Computed values

Formula  Space group  System  Theory  Remark  Result  measured
La2GaN3 (lanthanum gallium nitride)  C2/c  -  BLYP  -  calculated largest energy gap near the Fermi level 1.897 eV; calculated energy gap between occupied and unoccupied states 1.897 eV  -
Zr-Co-Sn compound Zr2Co2Sn  Cmmm  (110) surface, 7.4 Å film  v2-sregTM  -  mean density of states in a window of roughly ±0.2 eV centred on E_F 0.772 states/eV per atom  -
Ti-Co compound Ti7Co6  R-3m  -  GGA-PBEsol  -  mean density of states in a window of roughly ±0.4 eV centred on E_F 1.113 states/eV per atom  -
RbLiCrO4 (rubidium lithium chromium oxide)  P63  O-site S (5-fold site), 1 in 24  HSE06  -  calculated largest energy gap near the Fermi level 3.359 eV; calculated energy gap between occupied and unoccupied states 3.359 eV  -
2H delafossite silver aluminium oxide  -  (10-10) surface, 5.0 Å film  HISS  -  calculated bandgap energy 3.21 eV  bulk AgAlO2 (Pna21): band gap 2.95 eV (powder)
Zr2TiTe6  C2/m  -  HSE06+D3(BJ)  doubtful: it includes the strain energy of another functional's geometry  formation energy from the elements -0.94 eV atom⁻¹  -
scheelite-type strontium molybdate(VI)  I41/a  Mo-site As, 1 in 4  r²SCAN  doubtful: two programs disagree under PBEsol  ΔE_sub 5.38 eV  -
La-Cu-Ga compound LaCu3Ga4  P4/mmm  neutral H interstitial, 32-atom cell, from the pure elements  HSE06  doubtful: it includes the strain energy of another functional's geometry  E_form -0.23 eV  -
Mg2Mo3O8 (magnesium molybdenum oxide)  P63mc  Mg-site Fe (4-fold site), 1 in 4  r²SCAN  doubtful: this method may have relaxed the cell to another structure than the given one  largest on-site spin moment 3.647 μB  -
CsLa2CuSe4 (cesium lanthanum copper selenide)  Cmcm  Se-site P (next to 1 Cu), 1 in 16  PET-OMat-S (machine-learned potential)  -  ΔE_sub 1.89 eV  -
ordered Ga0.6Al0.4As  I-4m2  (100) surface, 4.0 Å film  LDA  -  VBM depth below vacuum 5.55 eV  -
γ-CuTi-type TiAg  -  Ti-site Na, 1 in 16  r²SCAN  -  mean density of states in a window of roughly ±0.4 eV centred on E_F 0.570 states/eV per atom  -